With DFT-PBEsol, we obtain for ordered Ta0.5Nb0.5P (P-6m2) a volume of 15.5 Å³/atom.

With DFT-PBEsol, we obtain for ordered ZnS0.625Se0.375 (P3m1) (+3% biaxial strain in the (0001) plane) a volume of 21.2 Å³/atom.

With MACE-MPA-0 (machine-learned potential), we obtain for SnZrSr2O6 (P4/mcc) a volume of 14.1 Å³/atom.

With DFT-r2SCAN, we obtain for Zn2Hg3CdSe6 (P3m1) a volume of 27.2 Å³/atom.

With MACE-MPA-0 (machine-learned potential), we obtain for CaCu5-type Cu5Y a volume of 15.2 Å³/atom. When it is measured, the volume is 14.81 Å³/atom (diffraction).

With RPBE, we obtain for Cu3AgPt2 (Pm) a volume of 14.7 Å³/atom.

Calculations on MgCaO2 (Fd-3m) with rigid-ion Morse (force field) yield a volume of 11.6 Å³/atom.

With DFT-PBE, we obtain for ordered In0.5Al0.5P (P-4m2) (-0.8% biaxial strain in the (001) plane) a volume of 23.2 Å³/atom.